Simulation summary

titanium monosulfide (P-6m2), +1.6% biaxial strain in the (11-20) plane / GFN1-xTB (tight binding) / cell volume per atom: 16.0 Å³ per atom [expt.: unstrained TiS (R-3m): volume 14.86 Å³/atom (diffraction)]
Mg5CuNi2O8 (P4/mmm) / r2SCAN (remark: doubtful) / cell volume per atom: 9.2 Å³ per atom
Ni9AlSn2 (P4/mmm) / PBEsol / cell volume per atom: 11.9 Å³ per atom
RhRu5 (Cmmm) / PBEsol / cell volume per atom: 13.4 Å³ per atom
CoNi2Al3 (P-3m1) / PBEsol / cell volume per atom: 11.6 Å³ per atom
NiAgCu12Ge2 (Imm2), -1.2% biaxial strain in the (001) plane / PBEsol / cell volume per atom: 11.9 Å³ per atom
Ag-In-Ga compound Ag2InGa4 (C2/m) / PBEsol / cell volume per atom: 19.0 Å³ per atom
Pb4Rh2Au2CN (I4/mmm) / HSE06 / cell volume per atom: 20.8 Å³ per atom
yttrium zirconium bismuth antimonide Y2Zr2BiSb (Cmmm) / PBEsol / cell volume per atom: 25.0 Å³ per atom
Co-Pt-Ni compound CoPtNi (P3m1) / EAM (force field) / cell volume per atom: 12.2 Å³ per atom
Ba2ZrS2Te2 (I4/mmm), +3% uniaxial strain along [001] / mBEEF / cell volume per atom: 33.1 Å³ per atom
Rh-Ga compound RhGa (P213) / PBEsol / cell volume per atom: 13.9 Å³ per atom [expt.: RhGa (Pm-3m): volume 13.55 Å³/atom (diffraction)]
In2Ga3P4As (Cm), at 4 GPa / PBEsol / cell volume per atom: 21.5 Å³ per atom
Ca6SO2Cl6 (P-31m) / rVV10 / cell volume per atom: 22.7 Å³ per atom
scandium gallium aluminum nitride ScGa3Al2N6 (C222) / r2SCAN / cell volume per atom: 11.6 Å³ per atom
nickel boride Ni4B3 (Pnma), at 6 GPa / PET-OMAD-S (machine-learned potential) / cell volume per atom: 8.0 Å³ per atom [expt.: Ni4B3 (Pnma) at ambient pressure: volume 8.36 Å³/atom (diffraction)]